Calculated properties

Compound	Symmetry	System	Method	Remark	Result	expt.
FeAl	Pm-3m	-1% uniaxial strain along [110]	HISS	doubtful: the cells may be in different spin or electronic states, so their differences needn't come from the stated change	N(E) within ~0.2 eV of EF 0.120 states/eV per atom; DOS spin polarization near EF -7.26 %; largest on-site spin moment 0.940 μB	unstrained FeAl (Pm-3m): ordered moment 0 μB (for Fe)
CaMgGa2Al	I-4m2	-	r2SCAN	-	N(E) within ~0.2 eV of EF 0.216 states/eV per atom	-
Sr2IrPt3In4	P-4m2	at 1.5 GPa	HSE06	-	N(E) within ~0.2 eV of EF 0.375 states/eV per atom	-
Ca2Co2Cu	Immm	-	HSE06	-	N(E) within ~0.2 eV of EF 0.461 states/eV per atom; DOS spin polarization near EF -23.88 %; largest on-site spin moment 1.921 μB	-
PtNi2Si4	R-3m	-	vdW-DF-cx	-	N(E) within ~0.2 eV of EF 0.272 states/eV per atom	-
Al3Cu7	Cm	lattice fixed to that of Ni3Cu7	BEEF-vdW	-	N(E) within ~0.2 eV of EF 0.286 states/eV per atom	-
AuCu2Sn4	R-3m	-	BEEF-vdW	-	N(E) within ~0.2 eV of EF 0.404 states/eV per atom	-
FeIr3	Pm-3m	-	PBEsol	-	N(E) within ~0.2 eV of EF 1.166 states/eV per atom; mean magnitude of the group velocity on the Fermi surface 5.014 10⁵ m/s; DOS spin polarization near EF 2.82 %; Hill-averaged shear modulus GH 239.2 GPa; Young's modulus (Voigt–Reuss–Hill average) 588.4 GPa; C11 611.6 GPa	-
CoAg	R-3m	+1.6% biaxial strain in the (0001) plane	r2SCAN-L	-	N(E) within ~0.2 eV of EF 0.682 states/eV per atom; mean magnitude of the group velocity on the Fermi surface 4.544 10⁵ m/s; DOS spin polarization near EF -59.21 %; largest on-site spin moment 1.844 μB	-
TaNbW6	Cmmm	-	HSE06	doubtful	N(E) within ~0.2 eV of EF 0.318 states/eV per atom	-
Hf2O	P-3m1	-	vdW-DF-cx	-	N(E) within ~0.2 eV of EF 0.248 states/eV per atom; mean magnitude of the group velocity on the Fermi surface 6.195 10⁵ m/s; Hill-averaged shear modulus GH 106.8 GPa; Young's modulus (Voigt–Reuss–Hill average) 269.7 GPa; C11 332.9 GPa; C12 107.3 GPa	-
Hf2Nb3Te4	Cm	+3.6% shear strain between [001] and [010]	r2SCAN+D3(BJ)-ATM	-	N(E) within ~0.2 eV of EF 0.393 states/eV per atom	-
PuRh3	Pm-3m	(110) biaxial strain, ε = +1%	LAK	-	N(E) within ~0.2 eV of EF 4.162 states/eV per atom; mean magnitude of the group velocity on the Fermi surface 1.076 10⁵ m/s	-
Hf2TaTe6	C2/m	-	r2SCAN+D3(BJ)	-	N(E) within ~0.2 eV of EF 0.414 states/eV per atom; Hill-averaged shear modulus GH 16.69 GPa; Young's modulus (Voigt–Reuss–Hill average) 41.85 GPa; isotropic Poisson ratio (VRH) 0.254	-
ScHf5N4	C2/m	-	TM	-	N(E) within ~0.2 eV of EF 0.418 states/eV per atom	-
Ti2Co2Pd2GaAl	P-4m2	-	AM05	-	N(E) within ~0.2 eV of EF 0.931 states/eV per atom; DOS spin polarization near EF -6.78 %; largest on-site spin moment 0.352 μB	-
Ca2La2Pd2CuAg	Cm	under 0.5 GPa	r2SCAN+SOC	-	N(E) within ~0.2 eV of EF 0.665 states/eV per atom	-
ScMn2In4	I4/mmm	-	PBEsol	-	N(E) within ~0.2 eV of EF 0.751 states/eV per atom; DOS spin polarization near EF -15.64 %; Hill-averaged shear modulus GH 37.28 GPa; Young's modulus (Voigt–Reuss–Hill average) 95.36 GPa; C11 124.9 GPa; C12 69.47 GPa	-
Sr2IrAl2	C2/m	lattice fixed to that of Sr2IrGa2	r2SCAN+D3(BJ)-ATM+SOC	-	N(E) within ~0.2 eV of EF 0.609 states/eV per atom	-
L12 PtCo3	-	-	TM	-	N(E) within ~0.2 eV of EF 1.072 states/eV per atom; DOS spin polarization near EF -69.26 %; largest on-site spin moment 1.798 μB	-
V6PdPt	Pm-3	-	OFR2	-	N(E) within ~0.2 eV of EF 1.446 states/eV per atom	-
W3Cu2Al4	C2/m	-	PBEsol	-	N(E) within ~0.2 eV of EF 0.610 states/eV per atom	-
LaEuNi2O6	P4/mmm	-	r2SCAN	-	N(E) within ~0.2 eV of EF 0.518 states/eV per atom; DOS spin polarization near EF 92.74 %; largest on-site spin moment 6.096 μB	-
MgPt2Al	P4/mmm	-	HSE06	-	N(E) within ~0.2 eV of EF 0.214 states/eV per atom; mean magnitude of the group velocity on the Fermi surface 9.537 10⁵ m/s	-